First-principles data

Zr2Ni3Ga5 in Cmc21 by r2SCAN => volume per atom 14.9 Å^3/atom
Li2HfTeO6 in R3 by HSE06 => volume per atom 10.6 Å^3/atom
Ag16PdSn7Te16Se8 in Pm by r2SCAN+rVV10 => volume per atom 30.3 Å^3/atom
PrSiI in P-3m1 by rev-vdW-DF2 => volume per atom 29.5 Å^3/atom
sodium cuprate(III) (NaCuO2) in C2/m by HSEsol => volume per atom 11.1 Å^3/atom [measured: volume 11.45 Å³/atom (diffraction)]
VNi6Ge in Fm-3m, spin-unpolarized by r2SCAN => volume per atom 10.9 Å^3/atom
Pr4RuHg in F-43m by r2SCAN+rVV10 => volume per atom 28.3 Å^3/atom
Ti5WC6 in C2/m by r2SCAN => volume per atom 10.1 Å^3/atom
copper metavanadate (CuV2O6) in P-1 by r2SCAN+U => volume per atom 12.3 Å^3/atom
GeSi2O6 in C2 by r2SCAN => volume per atom 12.9 Å^3/atom
BaAg2Ge2 in I4/mmm by r2SCAN => volume per atom 23.0 Å^3/atom [measured: volume 22.42 Å³/atom (diffraction)]
Mg2CoGa3 in Cmcm by r2SCAN => volume per atom 15.6 Å^3/atom
La4Sc4BO11 in C2/m by r2SCAN => volume per atom 14.0 Å^3/atom
Rb4In2S5 in P-1 by r2SCAN+rVV10 => volume per atom 31.1 Å^3/atom
TiNb4Mo3 in R-3m by r2SCAN => volume per atom 16.8 Å^3/atom
MgFe7Co24 in Pm-3m by r2SCAN => volume per atom 11.2 Å^3/atom